Simulation summary

Sr2NiIrO6 (I4/m) by r2SCAN meta-GGA => mass density 7.20 g/cm^3, decomposition energy ΔE_d (compound minus competing phases) -33 meV/atom, cohesive energy per atom 5.18 eV atom⁻¹
Au7Pd2Sc3 (P4/mmm), spin polarisation off by r2SCAN meta-GGA => atomic volume 18 Å³/atom
LaPtAs2 (Pnma) by r2SCAN meta-GGA => mass density 8.99 g/cm^3, decomposition energy ΔE_d (compound minus competing phases) 237 meV/atom, cohesive energy per atom 4.83 eV atom⁻¹, DOS at E_F 0.82 per eV per atom
HgSe4Tl2 (Cmc21) by PET-MAD, harmonic (on a structure that the potential relaxed and DFT didn't) => lowest Γ-point optical phonon frequency from a machine-learned potential (negative if imaginary) 21 1/cm, highest Γ-point phonon frequency without LO-TO splitting (machine-learning potential) 182 1/cm, lowest phonon frequency at cell-doubling wavevectors from a machine-learning potential (negative if imaginary) 18 1/cm, imaginary soft-mode frequency from an ML potential (most negative value, 0 if none) 0 1/cm, highest phonon frequency from a machine-learned interatomic potential 187 1/cm, average vibrational frequency calculated with a machine-learned force field 106 1/cm
K2PdS6 (P42/m) by r2SCAN+rVV10 => E_form -0.6 eV atom⁻¹
PtSiTi (Pnma) by r2SCAN meta-GGA => mass density 10.17 g/cm^3, decomposition energy ΔE_d (compound minus competing phases) -128 meV/atom, cohesive energy per atom 6.08 eV atom⁻¹, DOS at E_F 0.14 per eV per atom
LaMgSn (Pnma) by r2SCAN meta-GGA => E_form -0.7 eV atom⁻¹
divanadium hydride (V2H) (C222) by r2SCAN meta-GGA => mass density 5.88 g/cm^3, cohesive energy per atom 4.08 eV atom⁻¹, DOS at E_F 0.67 per eV per atom
Ni2OsTa (Pmmn) by r2SCAN meta-GGA => E_form -0.2 eV atom⁻¹
KV2O4 (Pmmn) by r2SCAN meta-GGA => E_form -2.5 eV atom⁻¹
γ-trisilicon tetranitride (Fd-3m) by r2SCAN meta-GGA => atomic volume 8 Å³/atom; vs lab value: Si3N4 (P63/m): volume 10.39 Å³/atom (150 K, diffraction)
tin dibromide (SnBr2) (Pnma) by HSE06 hybrid DFT => theoretical minimum vertical gap between the valence and conduction bands 3.52 eV; vs lab value: band gap 3.4 eV
AgF8Sn (C2/m) by r2SCAN meta-GGA => E_form -1.7 eV atom⁻¹
CrO6RuSr2 (Cmc21) by r2SCAN meta-GGA => theoretical minimum vertical gap between the valence and conduction bands 0.82 eV
AgMnBr4 (Fdd2) by r2SCAN+U => largest site-resolved magnetic moment 4.52 μ_B, magnetisation μ_0M 0.28 T, spin polarization ratio at the Fermi energy (absolute value) 88 %, ferromagnetic stabilization energy relative to the lowest competing magnetic order 10 meV per magnetic atom
Cs2I9Rb7 (Fmmm) by DFT (PBE) => E_form -1.5 eV atom⁻¹
PHF4 (Cmcm) by r2SCAN+D4 => mass density 2.45 g/cm^3
EuGePd (P21/c) by r2SCAN meta-GGA => E_form -0.8 eV atom⁻¹
PdPtAg2 (R-3m) by r2SCAN+rVV10 => mass density 13.66 g/cm^3, cohesive energy per atom 4.30 eV atom⁻¹, DOS at E_F 0.405 per eV per atom
iron(II) sulphate (FeSO4) (P42/mmc) by r2SCAN+U => atomic volume 20 Å³/atom; vs lab value: FeSO4 (Pnma): volume 11.81 Å³/atom (293 K, diffraction)
vanadium(IV) oxyfluoride (VOF2) (Cc) by HSE06 hybrid DFT => theoretical band-gap energy 3.9 eV
TlBiO2 (R-3m) by HSE06 hybrid DFT => theoretical band-gap energy 0.3 eV
LaMg2O5Tl (Cmcm) by r2SCAN meta-GGA => net magnetic moment μ 0.0 μB per atom
AgCoCrF7 (Cc) by r2SCAN+rVV10 => E_form -2.4 eV atom⁻¹